cubic potassium hexabromostannate (space group Fm-3m), under biaxial strain of +0.8% in the (001) plane; SevenNet-0 (machine-learned potential); volume: 35.4 Å³ per atom
ordered Ge0.4Si0.6 (space group R3m), under biaxial strain of -1.2% in the (0001) plane; GFN1-xTB (tight binding); volume: 22.5 Å³ per atom
ordered CdS0.5Se0.5 (space group P3m1); r2SCAN meta-GGA; volume: 27.2 Å³ per atom
TaSe2 (tantalum diselenide) (space group P63/mmc); PBE+D3(BJ); volume: 21.5 Å³ per atom [expt.: volume = 21.58 Å³/atom (diffraction)]
ordered Cd3P0.5As1.5 (space group R-3m); r2SCAN meta-GGA; volume: 25.4 Å³ per atom
berlinite (aluminium phosphate), pressurized to 5 GPa; PET-OMat-S (machine-learned potential); volume: 12.1 Å³ per atom [expt.: AlPO4 (P3121) at ambient pressure: volume = 12.86 Å³/atom (diffraction)]
GeTe2 (germanium ditelluride) (space group P42/nmc); PBE+D3; volume: 31.9 Å³ per atom
LiScF4 (lithium scandium tetrafluoride) (space group R-3m); DFT (PBE); volume: 11.5 Å³ per atom